MnPdO$_4$ [C2/m, monoclinic] by r²SCAN+rVV10 (remark: not the ground state) => volume 10.8 Å³ per atom
HfTe$_4$ [P4/mcc, tetragonal] by r²SCAN-L => volume 32.3 Å³ per atom
ilmenite-type CaSnO$_3$ by r2SCAN => volume 13.4 Å³ per atom [observed: volume = 13.29 Å³/atom (diffraction)]
Pd7Ag6 [R-3m] by PBEsol => volume 16.2 Å³ per atom
La2Cu4GeSbP2 [I212121] by r2SCAN => volume 18.3 Å³ per atom
Ba$_2$Ta$_2$O$_7$ [C2/m, monoclinic] by PBEsol => volume 20.1 Å³ per atom
Mg$_2$NbSb$_3$ [Cmcm, orthorhombic] by PET-OMat-S (machine-learned potential) => volume 24.4 Å³ per atom
Ni$_3$Au$_2$CuSn$_6$ [P$\bar{3}$1m, trigonal] by MACE-MPA-0 (machine-learned potential) => volume 19.8 Å³ per atom
Ca3Ir2B [C2/c] by r2SCAN => volume 21.9 Å³ per atom
V$_3$Fe$_4$Ga [Pmmm, orthorhombic] by PBEsol => volume 11.4 Å³ per atom
Ta$_4$NbW [P4/mmm, tetragonal] by r2SCAN => volume 17.7 Å³ per atom
AgSnSb [F$\bar{4}$3m, cubic] by HSE06 => volume 26.4 Å³ per atom
Mg2TeS [Cm] by LAK => volume 28.1 Å³ per atom
ZrMnGe [I4/mmm, tetragonal] by PET-OMat-S (machine-learned potential) => volume 16.5 Å³ per atom
MoAs2 [C2/m] by PBEsol => volume 16.6 Å³ per atom [observed: MoAs2 (C2): volume = 16.77 Å³/atom (diffraction)]
wurtzite CdTe [P63mc] by r2SCAN => volume 35.3 Å³ per atom [observed: CdTe (F-43m): volume = 34.01 Å³/atom (diffraction)]